Simulation summary

SOGGA11 gives substitutional Cu on the Au site (Cu_Au) in Au1 Hf1 In1 [Cmcm, orthorhombic] (1 in 10) (remark: doubtful: it includes the strain energy of another functional's geometry) a ΔE_sub of 0.89 eV.
HISS gives Cd3 Mg1 Se3 Te1 [P3m1, trigonal] a theoretical direct gap Eg,dir of 1.481 eV.
r2SCAN+D3(BJ) predicts that a two-dimensional structure of Hf1 S4 Sn1 [C2/c, monoclinic] (1 layer) has a formation energy of -1.12 eV atom⁻¹.
r2SCAN meta-GGA gives a neutral Zn vacancy in MgSc2Zn [P4mm] (32-atom cell, from the pure elements) a formation energy of 1.39 eV.
BEEF-vdW gives As3 Ba4 P1 Ru4 [I4mm, tetragonal] (remark: doubtful: it includes the strain energy of another functional's geometry) an enthalpy of mixing ΔH_mix from the P4/nmm end members BaRuP and BaRuAs of 1.521 meV per atom.
r2SCAN meta-GGA gives the (110) face of rock-salt strontium sulphide [Fm-3m, cubic] (6.3 Å film) an electron affinity χ of 2.09 eV.
PET-MAD-S 1.6 (machine-learned potential) predicts that MgAg3Zn3 [P63/m] has a formation energy of -0.10 eV atom⁻¹.
GW (G0W0@r2SCAN) gives Al1 Sc3 Se4 Te2 [C2, monoclinic] a theoretical band gap Eg of 1.69 eV.
r2SCAN meta-GGA predicts that neutral interstitial B (B_i) in Rh3 Si1 Y2 [R-3m, rhombohedral] (24-atom cell, from the pure elements) has a formation energy of 1.29 eV.
vdW-DF-cx predicts that Sr3InO [Pm-3m] has a volume per atom of 27.4 A^3/atom.
HSE06 hybrid DFT predicts that the (10-10) face of Co2 Fe2 Ni1 Pt1 [P-3m1, trigonal] (7.0 Å film) (remark: doubtful: the cells may differ in a second way, such as a distortion that only some of them made, so their differences needn't come from the stated change) has a density of states within about 0.2 eV of the Fermi energy of 0.368 states/eV per atom, a spin polarization P close to the Fermi level of -23.38 % and a maximum spin magnetic moment on a single atom of 3.406 μ_B.
PET-OMat-S (machine-learned potential) predicts that Ti6Nb3FeCo2 [Cmmm] has a transverse sound velocity vt of the polycrystalline aggregate of 2.585 km/s and a Debye temperature from elastic wave velocities of 348.6 K.
r2SCAN meta-GGA gives forsterite (magnesium orthosilicate) a volume per atom of 10.3 A^3/atom. In experiments on it, the volume is 10.34 Å³/atom (diffraction).
GGA-PBEsol gives FeCo8Ni3 [P-31m] a density of states within about 0.4 eV of the Fermi energy of 1.095 states/eV per atom, a spin polarization P close to the Fermi level of -55.94 %, an isotropic shear modulus μ (Hill approximation) of 111.3 GPa, an E_VRH of 288.5 GPa, a single-crystal elastic constant C11 of 398.4 GPa and a single-crystal elastic constant C12 of 177.8 GPa.
PET-OMat-S (machine-learned potential) predicts that Au1 Hf2 Ni2 [P4/mbm, tetragonal] has a volume per atom of 16.1 A^3/atom.
HSE06 hybrid DFT gives the (0001) face of scandium(III) telluride (Sc2Te3) [R-3c, rhombohedral] (6.6 Å film) a mean nearest-neighbour distance of 2.746 Å, a film thickness t from the outermost nuclear positions of 3.811 Å and a shortest interatomic contact of 2.702 Å.
GGA-PBEsol gives the (100) face of Ag3 As1 Se4 [Pmn21, orthorhombic] (4.0 Å film) a valence band maximum below the vacuum level of 5.31 eV.
MGGAC predicts that the (311) face of Au1 In2 [Fm-3m, cubic] (5.9 Å film) has a theoretical band gap Eg of 0.00 eV. Experiment gives bulk Au1 In2 (Fm-3m) a band gap of 0 eV (a metal, no gap).
r2SCAN+SOC predicts that the (110) face of Ru1 Sn1 [Pm-3m, cubic] (4.5 Å film) has an E_surf of 1.29 J/m2.
GGA-PBEsol gives substitutional As on the Al site (As_Al) in Al1 Hf3 N1 [Cmcm, orthorhombic] (1 in 6) a density of states within about 0.4 eV of the Fermi energy of 0.475 states/eV per atom.
HSE06 hybrid DFT gives a neutral Sn-on-In antisite defect (Sn_In) in In2 Pd2 Rh1 Sn1 Y3 [Cm, monoclinic] (27-atom cell, from the pure elements) (remark: doubtful: it includes the strain energy of another functional's geometry) a formation energy of -0.54 eV.
r2SCAN meta-GGA gives ordered Mg0.5Cd0.5Se [I-42d, tetragonal] a bulk modulus B of 50 GPa.
BEEF-vdW gives the (10-10) surface of Zr3Rh2NiGa3 [P-62m] (12.3 Å film) a theoretical band gap Eg of 0.00 eV.
HISS+SOC gives a two-dimensional structure of I7 Ta3 Te1 [P63mc, hexagonal] (1 layer) (remark: doubtful) a valence band maximum below the vacuum level of 5.79 eV.